Simulation summary

diaspore (AlO(OH)) [Pnma] by LDA -> bulk modulus 178 GPa; vs experimental value: bulk modulus 145.3 GPa (ultrasonics by Haussühl)
hexagonal close-packed Mg by r²SCAN -> bulk modulus 40 GPa; vs experimental value: bulk modulus 34 GPa (polycrystal, 293 K)
monoclinic As$_{2}$Te$_{3}$ by r²SCAN0, Reuss's bound, as under hydrostatic pressure -> bulk modulus 12 GPa; vs experimental value: bulk modulus 24 GPa (powder, high-pressure X-ray diffraction)
KI [Fm-3m] by LDA -> bulk modulus 16 GPa; vs experimental value: bulk modulus 11.7 GPa